1. GaNi2Ge3 in Pn-3m, #224: DFT (r2SCAN) density 7.45 g/cm³, energy above competing phases 41 meV/atom, cohesive energy 4.16 eV/atom, states at Fermi level 0.38 per eV per atom
2. Rh6Pt3Sn in R-3m: DFT (r2SCAN) density 14.84 g/cm³, energy above competing phases 56 meV/atom, cohesive energy 5.40 eV/atom, states at Fermi level 1.18 per eV per atom
3. TaTi2ScN4 in I4/mmm, #139: DFT (r2SCAN) density 7.71 g/cm³, energy above competing phases 103 meV/atom, cohesive energy 6.87 eV/atom, states at Fermi level 0.38 per eV per atom
4. W2MoGeSi5 in Fmm2: DFT (r2SCAN) density 9.14 g/cm³, energy above competing phases 31 meV/atom, cohesive energy 5.70 eV/atom, states at Fermi level 0.07 per eV per atom
5. In5Rh6Li in Immm, #71: DFT (r2SCAN) density 10.39 g/cm³, energy above competing phases -6 meV/atom, cohesive energy 4.35 eV/atom, states at Fermi level 0.25 per eV per atom
6. BaGeF6 in R-3m: r2SCAN+rVV10 density 4.97 g/cm³, energy above competing phases -125 meV/atom, cohesive energy 4.87 eV/atom [observed: density = 4.56 g/cm³]
7. CuIn31P31I in R3m: r2SCAN+rVV10 density 4.78 g/cm³, energy above competing phases 18 meV/atom, cohesive energy 3.42 eV/atom
8. LaIr2 in Fd-3m: r2SCAN+rVV10 density 15.39 g/cm³, cohesive energy 7.24 eV/atom, states at Fermi level 0.307 per eV per atom
9. HgNi2Ti in Pmma, #51: DFT (r2SCAN) density 10.76 g/cm³, energy above competing phases 178 meV/atom, cohesive energy 3.77 eV/atom, states at Fermi level 0.36 per eV per atom
10. SnHgCu2Te2S2 in C2, #5: r2SCAN+rVV10 density 6.33 g/cm³, energy above competing phases 53 meV/atom, cohesive energy 3.21 eV/atom, states at Fermi level 0.00 per eV per atom
11. Ni4V5NbSi2 in Imma, #74: DFT (r2SCAN) density 6.93 g/cm³, energy above competing phases 73 meV/atom, cohesive energy 5.19 eV/atom, states at Fermi level 0.74 per eV per atom
12. CsCl-type BeFe, spin-unpolarized: DFT (r2SCAN) density 6.22 g/cm³, cohesive energy 3.96 eV/atom, states at Fermi level 1.577 per eV per atom
13. Bi2TlNi8Nb2 in I4/mmm, #139: DFT (r2SCAN) density 9.82 g/cm³, cohesive energy 4.51 eV/atom, states at Fermi level 0.443 per eV per atom
14. Ru4Ba3O16 in P-4, #81: DFT (r2SCAN) density 4.46 g/cm³, cohesive energy 4.89 eV/atom, states at Fermi level 0.358 per eV per atom
15. Fe11CrC12O36 in P-1, #2: r2SCAN+U density 3.90 g/cm³, energy above competing phases 13 meV/atom
16. Mo2Al4O9 in P-3c1, #165: r2SCAN+U density 5.11 g/cm³, energy above competing phases 61 meV/atom
17. Al3MoZr2 in Cmcm, #63: DFT (r2SCAN) density 5.56 g/cm³, energy above competing phases 19 meV/atom, cohesive energy 5.11 eV/atom, states at Fermi level 0.64 per eV per atom
18. Al3Mn2 in I4/mmm, #139: DFT (r2SCAN) density 4.46 g/cm³, energy above competing phases 35 meV/atom, cohesive energy 3.71 eV/atom, states at Fermi level 0.34 per eV per atom
19. LaTa3W3MoS14 in P-6, no spin: r2SCAN+rVV10 density 6.38 g/cm³, cohesive energy 5.89 eV/atom
20. Li2Cs3GeAsP2 in Cm, #8: rev-vdW-DF2 density 4.13 g/cm³
21. Al2Fe2N in P-4m2, #115: DFT (r2SCAN) density 4.95 g/cm³, energy above competing phases 442 meV/atom, cohesive energy 4.61 eV/atom, states at Fermi level 0.37 per eV per atom
22. carbon (C) in Fd-3m, #227: r2SCAN+rVV10 density 3.54 g/cm³, cohesive energy 7.64 eV/atom [observed: density = 3.52 g/cm³ (diamond, 300 K), cohesive energy = 7.55 eV per atom (with the zero-point energy taken out)]
23. RuNi2Ta in Cmcm, #63: DFT (r2SCAN) density 12.90 g/cm³, energy above competing phases -1 meV/atom, cohesive energy 6.18 eV/atom, states at Fermi level 0.61 per eV per atom
24. copper(II) tantalate (CuTa2O6) in Immm, #71: DFT (r2SCAN) density 8.14 g/cm³, cohesive energy 6.65 eV/atom